We ran r²SCAN on LaN5Sr3W in P21/m, no. 11 and found that its volume is 19.1 Å³/atom.

When AgGa4P3Se2 in C2 is calculated with r²SCAN+rVV10, the volume is 21.7 Å³/atom.

When GeTeTl in R-3m, no. 166 is calculated with r²SCAN+rVV10, the volume is 31.8 Å³/atom.

We ran r²SCAN on tetragonal caesium bifluoride and found that its volume is 18.3 Å³/atom.

We ran r²SCAN on BIn6 in P63/mmc, no. 194 and found that its volume is 24.1 Å³/atom.

We ran r²SCAN+U on LaCoO3 (lanthanum cobalt oxide) in P21/m, no. 11 and found that its volume is 11.5 Å³/atom. As measured, LaCoO3 (Pm-3m) has a volume of 11.15 Å³/atom (diffraction).

When Cl4Cu2FK in P4/mmm, no. 123 is calculated with r²SCAN, the volume is 19.5 Å³/atom.

When Sb2Si2Te in P3m1, no. 156 is calculated with r²SCAN+rVV10, the volume is 27.8 Å³/atom.

When MoS (molybdenum monosulfide) in Pnma, no. 62 is calculated with r²SCAN+rVV10, the volume is 17.0 Å³/atom.

When Ni3Ga2Sb4 in P21/m is calculated with r²SCAN+rVV10, the volume is 18.6 Å³/atom.

When MgHf2O5 in Cmcm is calculated with r²SCAN, the volume is 13.2 Å³/atom.

When Be7Cr14Ni8O40Sn2 in Pm, no. 6 is calculated with r²SCAN, the volume is 9.7 Å³/atom.

We ran r²SCAN on GaMn3NbZr in P-3m1, no. 164 and found that its volume is 15.7 Å³/atom.

We ran r²SCAN+U on CuMgCoO3 in P4/nmm and found that its volume is 9.4 Å³/atom.

We ran r²SCAN+U+rVV10 on Cu2MnNaO12Tc4 in Immm, no. 71 and found that its volume is 10.4 Å³/atom.

When Cr2Si5O12 in P-1 is calculated with r²SCAN+U, the volume is 15.1 Å³/atom.